Simulation summary

formula	symmetry	measured	theory	remark	ΔE_f [eV atom⁻¹]
Sn5SSe2Te2	R3m	-	DFT-LDA	-	-0.3
LiScSSe	P3m1	-	DFT (PBEsol)	-	-1.7
LaSc2O4I	P4/mmm	-	r2SCAN meta-GGA	-	-3.3
delta′-Ti2N	I41/amd	Ti2N (P42/mnm): formation enthalpy = -397.4 kJ/mol (handbook value quoted as experimental)	MS2	doubtful: it includes the strain energy of another functional's geometry	-1.4